Relaxed structures from a DFT study of Ni on Si's site in ZrSiO4 (I41/amd)

They can include metastable forms and reference structures, such as a clean host or a free molecule. Learned potentials proposed many of the starting structures, and made any amorphous part.

A periodic cell (NiO64Si15Zr16, charge -4), relaxed in DD-RSH-CAM with forces of up to 0.15 eV/Å left:
96
Lattice="6.6226 -6.6226 5.988 6.6226 6.6226 5.988 -6.6226 -6.6226 5.988" pbc="T T T"
O -1.22 -1.643 2.668
O 1.221 -1.642 2.668
Si 0 -1.676 3.724
Zr 3.359 1.65 3.831
O 3.305 -2.88 4.179
O 3.358 -0.483 4.163
O 0.001 -2.915 4.764
O -0.001 -0.533 4.851
Zr 0 -4.973 5.23
Si 3.31 -1.669 5.241
O -2.084 -4.972 5.645
O 2.085 -4.974 5.645
O -4.48 -4.974 5.66
O 4.481 -4.972 5.66
O 2.161 1.651 5.73
O 4.586 1.65 5.761
O 4.509 -1.656 6.314
O 2.101 -1.642 6.305
Si -3.282 -4.973 6.743
Si 3.283 -4.973 6.743
Zr 6.623 -1.742 6.678
Zr 0 -1.602 6.73
Zr 6.623 5.042 6.678
Si 3.331 1.65 6.787
O 6.622 -6.283 6.907
O 6.625 -3.662 6.907
O 0 -6.182 7.139
O 0.001 -3.764 7.139
O 6.623 0.433 7.178
O 6.623 2.867 7.178
O -3.223 -6.218 7.754
O 3.227 -6.217 7.755
O -3.227 -3.729 7.755
O 3.224 -3.728 7.754
O 3.333 0.433 7.857
O 3.334 2.866 7.857
Zr -3.315 -8.254 8.232
Zr 3.316 -8.254 8.232
Si 0 -4.973 8.218
Zr 3.315 -1.692 8.232
Si 6.623 1.65 8.228
Ni 6.623 -4.973 8.334
O -1.223 -8.203 8.636
O 1.224 -8.203 8.637
O -1.223 -1.744 8.637
O 1.224 -1.744 8.637
O 5.402 -1.681 8.656
O 7.844 -1.68 8.656
O -1.187 -4.972 9.302
O 1.188 -4.973 9.303
O 5.04 -4.967 9.305
O 8.206 -4.979 9.305
O 5.412 1.65 9.303
O 7.834 1.65 9.303
Si 0 -8.228 9.685
Si 0 -1.718 9.684
Si 6.623 -1.647 9.712
Zr 3.265 -4.973 9.819
Zr 3.301 1.65 9.754
Zr 9.945 1.65 9.754
O 3.318 -9.502 10.167
O 3.269 -7.105 10.151
O 3.266 -2.84 10.152
O 9.977 -2.841 10.151
O 3.319 -0.443 10.167
O 9.928 -0.444 10.167
O 0 -9.459 10.687
O 0.001 -0.486 10.686
O 0 -7.049 10.789
Zr 6.623 -4.973 10.771
O 0 -2.897 10.79
O 6.624 -2.79 10.839
O 6.622 -0.408 10.752
Si 3.314 -8.292 11.229
Si 3.314 -1.654 11.229
Si 9.932 -1.654 11.229
Zr 0 -11.596 11.274
Zr 0 -4.973 11.256
O 2.038 -4.973 11.75
O 4.463 -4.974 11.718
O 2.114 -8.277 12.301
O 4.522 -8.266 12.294
O 2.114 -1.667 12.301
O 4.522 -1.681 12.293
O 8.724 -1.679 12.294
O 11.132 -1.669 12.301
Zr 6.623 -1.721 12.718
Si 3.292 -4.973 12.775
O 6.623 -6.285 13.333
O 6.623 -3.662 13.331
O 3.29 -6.19 13.845
O 3.29 -3.756 13.845
Zr 3.308 -8.315 14.22
Si 6.623 -4.973 14.242
O 5.398 -4.972 15.325
O 7.848 -4.972 15.325

A periodic cell (NiO64Si15Zr16, net moment 4 μB), relaxed in DD-RSH-CAM with forces of up to 0.13 eV/Å left:
96
Lattice="6.6226 -6.6226 5.988 6.6226 6.6226 5.988 -6.6226 -6.6226 5.988" pbc="T T T"
O -1.2 -1.647 2.65
O 1.201 -1.647 2.65
Si 0 -1.649 3.737
Zr 3.304 1.653 3.787
O 3.317 -2.872 4.171
O 3.318 -0.458 4.166
O 0 -2.87 4.802
O 0 -0.463 4.834
Si 3.311 -1.661 5.242
Zr 0 -4.962 5.252
O -4.546 -5.006 5.673
O -2.118 -4.967 5.668
O 2.118 -4.967 5.667
O 4.547 -5.007 5.672
O 2.124 1.651 5.731
O 4.541 1.65 5.677
O 2.105 -1.66 6.319
O 4.522 -1.647 6.309
Si -3.328 -4.974 6.745
Si 3.329 -4.974 6.745
Zr 0 -1.66 6.732
Zr 6.623 -1.642 6.689
Zr 6.624 4.832 6.698
Si 3.343 1.652 6.768
O 6.623 -3.68 6.944
O 0.001 -6.165 7.141
O 6.623 -6.222 7.081
O 0.001 -3.757 7.149
O 6.623 0.435 7.165
O 6.623 2.833 7.168
O -3.35 -6.184 7.815
O 3.351 -6.183 7.816
O -3.339 -3.761 7.812
O 3.34 -3.761 7.811
O 3.347 0.443 7.84
O 3.356 2.864 7.836
Zr -3.313 -8.276 8.236
Zr 3.313 -8.276 8.237
Si 0 -4.964 8.228
Zr 3.317 -1.667 8.236
Si 6.623 1.624 8.249
Ni 6.623 -4.794 8.289
O -1.213 -8.239 8.617
O 1.213 -8.239 8.617
O -1.21 -1.668 8.646
O 1.21 -1.668 8.646
O 5.415 -1.682 8.652
O 7.831 -1.682 8.652
O -1.207 -4.973 9.301
O 1.208 -4.973 9.3
O 5.417 1.644 9.323
O 7.828 1.644 9.324
O 5.34 -4.951 9.488
O 7.906 -4.951 9.488
Si 0 -8.241 9.677
Si 0 -1.656 9.718
Si 6.623 -1.654 9.725
Zr 3.32 1.647 9.741
Zr 9.926 1.647 9.739
Zr 3.319 -4.969 9.776
O 3.306 -9.494 10.159
O 3.306 -7.08 10.154
O 3.29 -2.864 10.157
O 9.956 -2.863 10.157
O 3.308 -0.45 10.155
O 9.938 -0.45 10.155
O 0 -9.465 10.705
O 0 -7.054 10.776
O 0 -2.883 10.792
O 6.623 -2.844 10.821
O 0 -0.456 10.787
O 6.623 -0.438 10.795
Zr 0.001 -11.527 11.132
Si 3.312 -8.284 11.23
Zr 0.001 -4.992 11.201
Zr 6.623 -4.967 11.25
Si 3.301 -1.656 11.227
Si 9.945 -1.656 11.228
O 2.082 -4.972 11.665
O 4.499 -4.972 11.719
O 2.101 -8.27 12.296
O 4.518 -8.283 12.307
O 2.085 -1.66 12.298
O 4.505 -1.656 12.303
O 8.741 -1.656 12.304
O 11.161 -1.66 12.298
Zr 6.623 -1.643 12.699
Si 3.281 -4.971 12.756
O 6.623 -6.18 13.149
O 6.623 -3.743 13.142
O 3.276 -6.18 13.828
O 3.267 -3.758 13.825
Zr 3.307 -8.29 14.222
Si 6.623 -4.958 14.2
O 5.41 -4.953 15.272
O 7.836 -4.953 15.272

A periodic cell (NiO64Si15Zr16, charge +1, net moment 3 μB), relaxed in DD-RSH-CAM with forces of up to 0.19 eV/Å left:
96
Lattice="6.6226 -6.6226 5.988 6.6226 6.6226 5.988 -6.6226 -6.6226 5.988" pbc="T T T"
O -1.205 -1.62 2.665
O 1.214 -1.615 2.656
Si 0.009 -1.644 3.731
Zr 3.452 1.657 3.782
O 3.315 -2.849 4.164
O 3.325 -0.426 4.173
O 0.001 -2.85 4.812
O 0.047 -0.419 4.798
Zr -0.005 -4.975 5.24
Si 3.323 -1.645 5.239
O -2.121 -4.966 5.669
O 2.118 -4.967 5.668
O -4.554 -4.93 5.687
O 4.549 -4.918 5.683
O 2.114 1.659 5.679
O 4.545 1.662 5.676
O 2.119 -1.651 6.314
O 4.541 -1.644 6.308
Si -3.33 -4.963 6.748
Si 3.325 -4.959 6.748
Zr 0.011 -1.673 6.714
Zr 6.628 -1.516 6.694
Si 3.315 1.658 6.749
Zr 6.628 4.939 6.684
O 6.602 -6.271 6.932
O 0.011 -6.177 7.144
O 0.009 -3.77 7.134
O 6.611 -3.701 7.085
O 6.627 0.481 7.17
O 6.627 2.873 7.168
O -3.32 -6.166 7.83
O 3.347 -6.171 7.816
O -3.341 -3.763 7.837
O 3.349 -3.754 7.825
O 3.336 0.448 7.821
O 3.325 2.865 7.826
Zr -3.31 -8.272 8.233
Zr 3.317 -8.271 8.234
Ni 6.454 -5.143 8.239
Si 0.028 -4.971 8.213
Zr 3.318 -1.654 8.234
Si 6.62 1.686 8.255
O -1.206 -8.255 8.646
O 1.209 -8.264 8.642
O -1.209 -1.712 8.616
O 1.215 -1.704 8.611
O 5.427 -1.672 8.635
O 7.829 -1.68 8.635
O -1.175 -4.96 9.299
O 1.216 -4.96 9.301
O 5.413 1.665 9.325
O 7.82 1.663 9.335
O 7.886 -5.006 9.386
O 5.324 -4.994 9.526
Si 0.004 -8.273 9.719
Si 0.006 -1.701 9.676
Si 6.628 -1.677 9.721
Zr 3.32 1.664 9.732
Zr 3.28 -4.965 9.781
Zr 9.915 1.666 9.754
O 3.313 -9.485 10.15
O 3.288 -7.065 10.161
O 3.31 -2.859 10.157
O 9.933 -2.874 10.154
O 9.948 -0.451 10.158
O 3.308 -0.441 10.152
O 0.008 -0.475 10.702
O 0.002 -9.472 10.79
O 0.006 -7.041 10.792
O 0.006 -2.889 10.778
O 6.658 -2.899 10.786
O 6.62 -0.466 10.797
Zr 0.002 -11.654 11.129
Si 3.306 -8.278 11.225
Zr 0.02 -4.944 11.232
Si 9.934 -1.661 11.23
Si 3.319 -1.65 11.228
Zr 6.559 -4.965 11.33
O 2.079 -4.961 11.675
O 4.491 -4.958 11.747
O 2.095 -8.28 12.302
O 4.517 -8.268 12.297
O 2.11 -1.661 12.297
O 4.529 -1.66 12.303
O 8.727 -1.655 12.305
O 11.146 -1.682 12.295
Zr 6.632 -1.644 12.723
Si 3.268 -4.962 12.777
O 6.61 -6.186 13.156
O 6.611 -3.758 13.163
O 3.259 -6.176 13.838
O 3.266 -3.754 13.843
Zr 3.314 -8.272 14.222
Si 6.615 -4.975 14.223
O 5.403 -4.98 15.288
O 7.832 -4.981 15.281

A periodic cell (NiO64Si15Zr16, charge +1, net moment 5 μB), relaxed in DD-RSH-CAM:
96
Lattice="6.6226 -6.6226 5.988 6.6226 6.6226 5.988 -6.6226 -6.6226 5.988" pbc="T T T"
O 1.205 -1.628 2.646
O -1.199 -1.647 2.652
Si 0.004 -1.639 3.735
Zr 3.446 1.651 3.78
O 3.324 -2.862 4.171
O 3.309 -0.439 4.166
O 0.001 -2.85 4.811
O 0.034 -0.419 4.802
Zr -0.004 -4.963 5.24
Si 3.312 -1.652 5.242
O -4.548 -5.001 5.678
O -2.117 -4.969 5.669
O 2.12 -4.967 5.667
O 4.553 -5.016 5.688
O 4.545 1.649 5.674
O 2.115 1.652 5.674
O 2.106 -1.659 6.319
O 4.526 -1.632 6.306
Si -3.328 -4.971 6.745
Si 3.325 -4.978 6.749
Zr 0.009 -1.666 6.736
Zr 6.628 -1.622 6.685
Si 3.314 1.651 6.747
Zr 6.627 4.831 6.7
O 6.608 -3.668 6.937
O 0.01 -6.166 7.134
O 6.6 -6.225 7.091
O 0.01 -3.758 7.144
O 6.627 0.441 7.166
O 6.628 2.832 7.17
O -3.339 -6.172 7.834
O 3.346 -6.183 7.825
O -3.321 -3.768 7.828
O 3.351 -3.765 7.817
O 3.325 0.445 7.824
O 3.334 2.861 7.819
Zr -3.305 -8.285 8.234
Zr 3.316 -8.282 8.235
Si 0.028 -4.965 8.213
Ni 6.441 -4.787 8.234
Zr 3.319 -1.663 8.234
Si 6.62 1.628 8.255
O -1.208 -8.224 8.618
O 1.213 -8.232 8.612
O -1.205 -1.679 8.648
O 1.21 -1.67 8.644
O 7.838 -1.691 8.643
O 5.42 -1.696 8.65
O -1.177 -4.973 9.298
O 1.215 -4.971 9.302
O 5.413 1.645 9.324
O 7.821 1.646 9.333
O 7.88 -4.945 9.377
O 5.323 -4.953 9.531
Si 0.005 -8.234 9.678
Si 0.004 -1.659 9.721
Si 6.633 -1.67 9.718
Zr 3.322 1.647 9.732
Zr 3.277 -4.973 9.783
Zr 9.918 1.645 9.754
O 3.314 -0.45 10.149
O 3.309 -9.496 10.153
O 3.307 -7.077 10.158
O 3.288 -2.87 10.161
O 9.947 -2.885 10.159
O 9.94 -0.462 10.154
O 0.009 -9.458 10.708
O 0.007 -7.045 10.78
O 0.006 -2.889 10.793
O 6.671 -2.897 10.78
O 0.004 -0.459 10.793
O 6.623 -0.465 10.801
Zr 0.006 -11.526 11.128
Si 3.319 -8.286 11.228
Zr 0.018 -4.985 11.228
Si 3.308 -1.657 11.225
Si 9.945 -1.667 11.228
Zr 6.559 -4.973 11.327
O 2.078 -4.974 11.676
O 4.491 -4.976 11.748
O 2.109 -8.274 12.298
O 4.529 -8.276 12.303
O 2.095 -1.653 12.302
O 4.517 -1.668 12.297
O 8.74 -1.662 12.302
O 11.163 -1.669 12.297
Zr 6.633 -1.64 12.702
Si 3.267 -4.972 12.777
O 6.611 -6.177 13.163
O 6.61 -3.75 13.155
O 3.265 -6.18 13.844
O 3.256 -3.759 13.838
Zr 3.314 -8.283 14.221
Si 6.615 -4.959 14.222
O 5.405 -4.954 15.289
O 7.832 -4.955 15.281

A periodic cell (NiO64Si15Zr16, charge +2, net moment 6 μB), relaxed in HSE06 with forces of up to 0.15 eV/Å left:
96
Lattice="6.6226 -6.6226 5.988 6.6226 6.6226 5.988 -6.6226 -6.6226 5.988" pbc="T T T"
O -1.206 -1.623 2.657
O 1.206 -1.622 2.657
Si 0 -1.675 3.742
Zr 3.451 1.661 3.779
O 3.301 -2.868 4.163
O 3.298 -0.427 4.17
O 0 -2.901 4.804
O 0 -0.466 4.839
Zr 0 -4.985 5.225
Si 3.297 -1.651 5.24
O -4.552 -4.992 5.681
O -2.101 -4.98 5.674
O 2.102 -4.98 5.674
O 4.552 -4.992 5.681
O 2.099 1.659 5.694
O 4.543 1.666 5.682
O 2.085 -1.656 6.323
O 4.521 -1.633 6.298
Si -3.323 -4.968 6.748
Si 3.324 -4.968 6.748
Zr 6.623 -1.564 6.677
Zr 6.623 4.893 6.724
Zr 0 -1.688 6.763
Si 3.318 1.661 6.762
O 6.623 -3.645 6.959
O 0 -6.166 7.142
O 6.623 -6.136 7.129
O 0 -3.754 7.136
O 6.623 0.475 7.147
O 6.623 2.877 7.193
O -3.328 -6.176 7.839
O 3.329 -6.176 7.839
O -3.326 -3.755 7.829
O 3.327 -3.755 7.829
O 3.313 0.445 7.831
O 3.344 2.876 7.834
Zr -3.321 -8.284 8.24
Zr 3.321 -8.284 8.24
Si 0 -4.95 8.214
Zr 3.31 -1.65 8.228
Ni 6.623 -4.678 8.313
Si 6.623 1.648 8.258
O -1.216 -8.21 8.645
O 1.217 -8.21 8.645
O 5.401 -1.638 8.596
O 7.845 -1.638 8.596
O -1.214 -1.67 8.664
O 1.215 -1.67 8.664
O -1.19 -4.952 9.307
O 1.19 -4.952 9.307
O 5.416 1.615 9.339
O 7.83 1.615 9.339
O 5.301 -5.102 9.388
O 7.945 -5.103 9.388
Si 6.623 -1.744 9.645
Si 0 -8.215 9.716
Si 0 -1.639 9.74
Zr 3.32 1.646 9.745
Zr 9.926 1.646 9.745
Zr 3.172 -4.962 9.767
O 3.323 -9.49 10.151
O 3.326 -7.049 10.158
O 3.321 -2.884 10.161
O 9.925 -2.884 10.161
O 3.319 -0.447 10.156
O 9.927 -0.447 10.156
O 6.623 -3.242 10.341
O 0 -9.441 10.746
O 0 -7.003 10.793
O 0 -2.868 10.819
O 6.623 -0.656 10.843
O 0 -0.428 10.818
Zr 0 -11.524 11.152
Si 3.326 -8.274 11.228
Si 3.323 -1.66 11.234
Si 9.923 -1.66 11.234
Zr 0 -4.941 11.257
Zr 6.623 -5.088 11.363
O 2.08 -4.956 11.67
O 4.525 -4.964 11.682
O 2.102 -8.255 12.286
O 4.539 -8.278 12.311
O 4.545 -1.702 12.307
O 8.701 -1.702 12.307
O 2.097 -1.643 12.309
O 11.149 -1.643 12.309
Si 3.305 -4.961 12.75
Zr 6.623 -1.603 12.793
O 6.623 -3.732 13.111
O 6.623 -6.182 13.197
O 3.31 -6.178 13.819
O 3.279 -3.747 13.822
Zr 3.314 -8.273 14.216
Si 6.623 -4.926 14.228
O 5.401 -4.917 15.288
O 7.845 -4.917 15.288

A periodic cell (NiO64Si15Zr16, charge +1, net moment 5 μB), relaxed in HSE06 with forces of up to 0.14 eV/Å left:
96
Lattice="6.6226 -6.6226 5.988 6.6226 6.6226 5.988 -6.6226 -6.6226 5.988" pbc="T T T"
O -1.21 -1.624 2.66
O 1.219 -1.636 2.653
Si 0.008 -1.641 3.732
Zr 3.425 1.66 3.772
O 3.317 -2.861 4.165
O 3.318 -0.424 4.17
O -0.002 -2.857 4.811
O 0.044 -0.408 4.797
Zr -0.003 -4.968 5.239
Si 3.318 -1.649 5.24
O -2.108 -4.968 5.669
O 2.11 -4.972 5.667
O -4.552 -4.941 5.673
O 4.558 -4.923 5.683
O 2.106 1.658 5.674
O 4.547 1.659 5.675
O 2.106 -1.65 6.315
O 4.543 -1.65 6.309
Si -3.327 -4.964 6.744
Si 3.325 -4.96 6.748
Zr 0.009 -1.672 6.716
Zr 6.626 -1.543 6.709
Si 3.316 1.658 6.749
Zr 6.626 4.919 6.698
O 6.613 -6.257 6.975
O 0.004 -6.185 7.145
O 0.005 -3.76 7.136
O 6.632 -3.709 7.083
O 6.626 0.464 7.165
O 6.624 2.869 7.166
O -3.327 -6.175 7.828
O 3.344 -6.178 7.82
O -3.334 -3.758 7.834
O 3.331 -3.749 7.827
O 3.33 0.439 7.82
O 3.324 2.873 7.823
Zr -3.312 -8.277 8.234
Zr 3.32 -8.272 8.233
Ni 6.51 -5.081 8.235
Si 0.016 -4.969 8.214
Zr 3.314 -1.658 8.233
Si 6.621 1.67 8.254
O -1.216 -8.261 8.648
O 1.219 -8.266 8.645
O -1.217 -1.702 8.626
O 1.219 -1.696 8.622
O 5.416 -1.674 8.639
O 7.834 -1.677 8.635
O -1.191 -4.966 9.301
O 1.214 -4.968 9.302
O 5.406 1.659 9.322
O 7.83 1.66 9.33
O 7.883 -4.961 9.385
O 5.331 -4.975 9.493
Si 0.003 -8.275 9.719
Si 0.003 -1.692 9.691
Si 6.626 -1.671 9.723
Zr 3.321 1.663 9.734
Zr 3.261 -4.962 9.77
Zr 9.919 1.665 9.751
O 3.315 -9.491 10.149
O 3.29 -7.057 10.161
O 3.308 -2.868 10.157
O 9.925 -2.878 10.153
O 3.308 -0.435 10.151
O 9.949 -0.44 10.156
O 0.006 -0.466 10.732
O 0.003 -9.484 10.794
O 0.004 -7.044 10.793
O 0.005 -2.894 10.79
O 6.65 -2.896 10.793
O 6.622 -0.453 10.799
Zr 0.004 -11.633 11.143
Si 3.31 -8.279 11.226
Zr 0.009 -4.959 11.227
Si 3.317 -1.651 11.228
Si 9.935 -1.658 11.229
Zr 6.581 -4.963 11.314
O 2.074 -4.963 11.667
O 4.503 -4.962 11.723
O 2.09 -8.287 12.302
O 4.528 -8.264 12.299
O 2.099 -1.659 12.299
O 4.533 -1.66 12.304
O 8.722 -1.651 12.307
O 11.156 -1.677 12.295
Zr 6.63 -1.649 12.722
Si 3.277 -4.965 12.765
O 6.616 -6.194 13.157
O 6.617 -3.749 13.16
O 3.266 -6.186 13.829
O 3.272 -3.749 13.834
Zr 3.316 -8.277 14.222
Si 6.618 -4.973 14.222
O 5.397 -4.975 15.288
O 7.842 -4.973 15.284

A periodic cell (NiO64Si15Zr16, net moment 4 μB), relaxed in HSE06 with forces of up to 0.21 eV/Å left:
96
Lattice="6.6226 -6.6226 5.988 6.6226 6.6226 5.988 -6.6226 -6.6226 5.988" pbc="T T T"
O -1.215 -1.636 2.663
O 1.214 -1.64 2.663
Si 0 -1.646 3.739
Zr 3.349 1.655 3.77
O 3.313 -2.87 4.164
O 3.317 -0.438 4.167
O -0.002 -2.869 4.811
O 0.002 -0.437 4.826
Zr 0.001 -4.967 5.239
Si 3.312 -1.655 5.239
O -4.524 -4.968 5.653
O -2.096 -4.968 5.671
O 2.097 -4.968 5.669
O 4.526 -4.968 5.653
O 2.109 1.655 5.701
O 4.542 1.655 5.675
O 2.097 -1.657 6.315
O 4.527 -1.645 6.313
Si -3.319 -4.968 6.742
Si 3.319 -4.968 6.741
Zr 0 -1.66 6.728
Zr 6.623 -1.628 6.709
Zr 6.623 4.939 6.709
Si 3.328 1.655 6.759
O 6.623 -6.24 7.028
O 6.623 -3.695 7.027
O 0 -6.182 7.148
O 0 -3.753 7.148
O 6.623 0.444 7.164
O 6.623 2.866 7.164
O -3.326 -6.183 7.818
O 3.325 -6.182 7.818
O -3.326 -3.752 7.818
O 3.325 -3.754 7.818
O 3.332 0.437 7.829
O 3.332 2.874 7.829
Zr -3.315 -8.276 8.234
Zr 3.316 -8.274 8.234
Si 0.001 -4.967 8.223
Ni 6.623 -4.967 8.234
Zr 3.316 -1.661 8.234
Si 6.623 1.655 8.243
O -1.218 -8.255 8.639
O 1.218 -8.257 8.639
O -1.218 -1.68 8.639
O 1.218 -1.679 8.639
O 5.408 -1.677 8.651
O 7.837 -1.672 8.651
O -1.208 -4.967 9.304
O 1.211 -4.967 9.303
O 5.408 1.655 9.319
O 7.836 1.655 9.319
O 5.354 -4.968 9.431
O 7.89 -4.968 9.429
Si 0 -8.262 9.71
Si 0 -1.673 9.71
Si 6.623 -1.667 9.727
Zr 3.314 1.655 9.741
Zr 9.93 1.655 9.739
Zr 3.276 -4.967 9.757
O 3.312 -9.492 10.153
O 3.304 -7.06 10.155
O 3.304 -2.875 10.155
O 9.94 -2.874 10.155
O 3.313 -0.443 10.152
O 9.936 -0.442 10.152
O -0.001 -9.482 10.765
O 0.001 -7.048 10.793
O 0.001 -2.887 10.794
O 6.624 -2.876 10.814
O -0.001 -0.453 10.765
O 6.62 -0.443 10.799
Zr 0 -11.59 11.196
Si 3.312 -8.277 11.228
Zr 0.001 -4.967 11.233
Si 3.312 -1.658 11.228
Si 9.934 -1.657 11.227
Zr 6.625 -4.967 11.27
O 2.083 -4.968 11.662
O 4.517 -4.968 11.688
O 2.096 -8.271 12.301
O 4.527 -8.277 12.303
O 2.096 -1.663 12.301
O 4.527 -1.657 12.303
O 8.72 -1.654 12.302
O 11.15 -1.667 12.301
Si 3.298 -4.968 12.745
Zr 6.623 -1.653 12.716
O 6.624 -6.188 13.156
O 6.624 -3.747 13.155
O 3.291 -6.186 13.815
O 3.291 -3.749 13.815
Zr 3.307 -8.282 14.222
Si 6.623 -4.967 14.225
O 5.401 -4.967 15.291
O 7.844 -4.967 15.291

A periodic cell (NiO64Si15Zr16, charge +2, net moment 2 μB), relaxed in DD-RSH-CAM with forces of up to 0.20 eV/Å left:
96
Lattice="6.6226 -6.6226 5.988 6.6226 6.6226 5.988 -6.6226 -6.6226 5.988" pbc="T T T"
O -1.209 -1.627 2.634
O 1.194 -1.628 2.634
Si -0.007 -1.626 3.718
Zr 3.447 1.649 3.782
O 3.308 -2.86 4.163
O 3.296 -0.434 4.165
O -0.007 -0.361 4.738
O -0.007 -2.819 4.814
Zr -0.007 -4.965 5.232
Si 3.295 -1.65 5.237
O -4.565 -5.009 5.685
O -2.127 -4.969 5.667
O 2.113 -4.969 5.667
O 4.551 -5.009 5.686
O 2.11 1.651 5.713
O 4.541 1.651 5.68
O 2.085 -1.645 6.312
O 4.51 -1.636 6.301
Si -3.336 -4.974 6.745
Si 3.322 -4.975 6.745
Zr -0.007 -1.685 6.747
Zr 6.616 -1.579 6.677
Zr 6.616 4.818 6.694
Si 3.322 1.652 6.765
O 6.616 -3.655 6.923
O -0.007 -6.166 7.127
O 6.617 -6.22 7.081
O -0.007 -3.762 7.135
O 6.615 0.455 7.169
O 6.616 2.831 7.17
O -3.355 -6.173 7.834
O 3.34 -6.174 7.834
O -3.345 -3.769 7.826
O 3.332 -3.769 7.826
O 3.334 0.447 7.837
O 3.341 2.86 7.834
Zr -3.319 -8.289 8.228
Zr 3.305 -8.289 8.228
Si -0.007 -4.966 8.2
Ni 6.614 -4.772 8.172
Zr 3.308 -1.655 8.226
Si 6.616 1.637 8.263
O -1.217 -8.221 8.615
O 1.202 -8.221 8.615
O -1.215 -1.686 8.644
O 1.201 -1.686 8.644
O 5.409 -1.699 8.629
O 7.823 -1.698 8.63
O -1.195 -4.97 9.294
O 1.181 -4.97 9.294
O 5.413 1.648 9.336
O 7.818 1.648 9.336
O 5.332 -4.95 9.449
O 7.898 -4.948 9.449
Si -0.007 -8.23 9.681
Si -0.007 -1.666 9.719
Si 6.616 -1.684 9.702
Zr 3.32 1.645 9.744
Zr 9.911 1.645 9.744
Zr 3.161 -4.973 9.77
O 3.305 -0.464 10.146
O 9.926 -0.464 10.147
O 3.3 -9.483 10.151
O 3.312 -7.057 10.153
O 3.301 -2.89 10.157
O 9.931 -2.89 10.157
O -0.007 -9.454 10.712
O 6.615 -2.963 10.713
O -0.007 -7.033 10.779
O -0.007 -2.896 10.792
O -0.007 -0.463 10.789
O 6.615 -0.496 10.801
Zr -0.007 -11.536 11.099
Si 3.313 -8.273 11.225
Zr -0.007 -4.978 11.241
Si 3.305 -1.669 11.223
Si 9.926 -1.669 11.223
Zr 6.616 -4.98 11.391
O 2.068 -4.972 11.668
O 4.499 -4.971 11.701
O 2.098 -8.259 12.289
O 4.524 -8.268 12.3
O 2.086 -1.666 12.291
O 4.515 -1.675 12.296
O 8.717 -1.675 12.296
O 11.146 -1.667 12.291
Zr 6.616 -1.625 12.713
Si 3.286 -4.971 12.753
O 6.616 -6.184 13.17
O 6.616 -3.746 13.161
O 3.275 -6.175 13.825
O 3.267 -3.763 13.822
Zr 3.301 -8.277 14.215
Si 6.616 -4.961 14.225
O 5.404 -4.957 15.283
O 7.827 -4.957 15.283

A periodic cell (NiO64Si15Zr16, charge +2, net moment 6 μB), relaxed in DD-RSH-CAM:
96
Lattice="6.6226 -6.6226 5.988 6.6226 6.6226 5.988 -6.6226 -6.6226 5.988" pbc="T T T"
O -1.207 -1.619 2.654
O 1.193 -1.619 2.654
Si -0.007 -1.667 3.738
Zr 3.455 1.659 3.781
O 3.291 -2.857 4.16
O 3.292 -0.431 4.167
O -0.007 -2.888 4.798
O -0.007 -0.465 4.835
Zr -0.007 -4.972 5.219
Si 3.288 -1.648 5.236
O -4.551 -4.993 5.679
O -2.115 -4.98 5.668
O 2.101 -4.98 5.668
O 4.537 -4.993 5.679
O 2.099 1.656 5.702
O 4.532 1.666 5.683
O 2.082 -1.652 6.318
O 4.504 -1.627 6.291
Si -3.328 -4.968 6.745
Si 3.314 -4.968 6.745
Zr 6.616 -1.569 6.659
Zr 6.616 4.88 6.711
Zr -0.007 -1.689 6.762
Si 3.311 1.661 6.764
O 6.615 -3.628 6.933
O -0.007 -6.154 7.133
O 6.616 -6.144 7.129
O -0.007 -3.757 7.134
O 6.616 0.481 7.146
O 6.616 2.867 7.191
O -3.34 -6.169 7.833
O 3.326 -6.169 7.833
O -3.33 -3.762 7.823
O 3.316 -3.761 7.823
O 3.311 0.454 7.834
O 3.338 2.868 7.833
Zr -3.329 -8.284 8.239
Zr 3.315 -8.284 8.239
Si -0.007 -4.948 8.207
Zr 3.303 -1.65 8.221
Ni 6.616 -4.65 8.286
Si 6.616 1.644 8.256
O -1.217 -8.198 8.636
O 1.203 -8.198 8.636
O 5.4 -1.655 8.587
O 7.831 -1.655 8.587
O -1.213 -1.671 8.66
O 1.199 -1.671 8.66
O -1.191 -4.952 9.3
O 1.177 -4.952 9.3
O 5.417 1.616 9.337
O 7.814 1.616 9.337
O 5.297 -5.086 9.403
O 7.935 -5.087 9.403
Si 6.616 -1.762 9.633
Si -0.007 -8.205 9.703
Si -0.007 -1.639 9.736
Zr 3.313 1.647 9.743
Zr 9.918 1.647 9.743
Zr 3.154 -4.964 9.769
O 3.318 -9.48 10.148
O 3.317 -7.053 10.155
O 3.309 -2.881 10.159
O 9.923 -2.881 10.159
O 3.313 -0.457 10.153
O 9.918 -0.457 10.153
O 6.616 -3.266 10.295
O -0.007 -9.429 10.72
O -0.007 -7.004 10.783
O -0.007 -2.865 10.815
O 6.616 -0.685 10.833
O -0.007 -0.439 10.814
Zr -0.007 -11.507 11.135
Si 3.321 -8.27 11.224
Si 3.316 -1.664 11.23
Si 9.916 -1.664 11.23
Zr -0.007 -4.947 11.256
Zr 6.616 -5.083 11.378
O 2.077 -4.957 11.671
O 4.509 -4.967 11.69
O 4.527 -8.275 12.306
O 2.105 -8.249 12.279
O 4.53 -1.7 12.301
O 8.701 -1.7 12.301
O 2.099 -1.649 12.307
O 11.133 -1.65 12.307
Si 3.297 -4.961 12.752
Zr 6.616 -1.592 12.795
O 6.616 -3.739 13.109
O 6.616 -6.173 13.198
O 3.297 -6.169 13.822
O 3.27 -3.754 13.821
Zr 3.305 -8.273 14.209
Si 6.616 -4.923 14.227
O 5.403 -4.915 15.286
O 7.828 -4.915 15.286
